Computed values

Na6ZnSn2 (C2/m)
functional: PBEsol
E_form: -0.16 eV atom⁻¹

VMoN2 (P-6m2)
functional: PBE
remark: doubtful: it includes the strain energy of another functional's geometry
E_form: -0.63 eV atom⁻¹

β-SnS
functional: r2SCAN
remark: doubtful: it includes the strain energy of another functional's geometry
E_form: -0.47 eV atom⁻¹
measured: SnS (herzenbergite, Pnma): formation enthalpy -24 kcal/mol

Hf2TaS3Te3 (Cm)
functional: rev-vdW-DF2
E_form: -1.06 eV atom⁻¹

InBN2 (R-3m)
functional: LDA
remark: doubtful: it includes the strain energy of another functional's geometry
E_form: 0.35 eV atom⁻¹

Ca2CdSnH8 (P4mm)
functional: PBE+D3(BJ)
E_form: -0.12 eV atom⁻¹

MnAu3 (Cmmm)
functional: PBEsol
remark: not the ground state
E_form: 0.05 eV atom⁻¹

CdMn5Te6 (C2/m)
functional: LDA
remark: doubtful: it includes the strain energy of another functional's geometry
E_form: 0.21 eV atom⁻¹

Sc6Os7Ni16 (Fm-3m)
functional: PBE
E_form: -0.21 eV atom⁻¹

CdSn3O4 (P4mm)
functional: rev-vdW-DF2
E_form: -1.26 eV atom⁻¹

LuAgSe2 (P2_12_12_1)
functional: PET-OMat-S+D3(BJ) (machine-learned potential)
E_form: -1.19 eV atom⁻¹

BiVO4 (Cmmm)
functional: PBE
E_form: -1.65 eV atom⁻¹

SnGe2Sb2Se6 (R3m)
functional: optB88-vdW
E_form: -0.28 eV atom⁻¹

HfPd4Te5Se5 (P3m1)
functional: rev-vdW-DF2
E_form: -0.39 eV atom⁻¹

CaBe2Ge2-type SrPt2As2
functional: SevenNet-l3i5 (machine-learned potential)
E_form: -0.78 eV atom⁻¹

HgZnSSe (R3m)
functional: LDA
remark: doubtful: it includes the strain energy of another functional's geometry
E_form: -0.46 eV atom⁻¹

HfZrVN3 (P3m1)
functional: PBEsol
remark: doubtful
E_form: -1.67 eV atom⁻¹

NaVOH3 (P-1)
functional: PBE
remark: not the ground state
E_form: -0.55 eV atom⁻¹

In2ZnF4 (I4/mmm)
functional: r2SCAN
E_form: -2.07 eV atom⁻¹

Na4BN2Cl (P4/mmm)
functional: PET-OMat-S (machine-learned potential)
E_form: -0.73 eV atom⁻¹

ZrPtS4 (P2/c)
functional: PET-OMAD-S+D3(BJ) (machine-learned potential)
E_form: -1.02 eV atom⁻¹

Pb3Cd3S2Se4 (P4mm)
functional: PET-OMat-S (machine-learned potential)
E_form: -0.48 eV atom⁻¹

SbVS4 (P-6m2)
functional: MACE-MPA-0 (machine-learned potential)
remark: doubtful: it includes the strain energy of another functional's geometry
E_form: -0.28 eV atom⁻¹

InTe (P-6m2)
functional: r²SCAN+D4
remark: doubtful: it includes the strain energy of another functional's geometry
E_form: -0.45 eV atom⁻¹
measured: InTe (I4/mcm): formation enthalpy -71.2 kJ/mol (298.15 K, direct synthesis in a calorimetric bomb)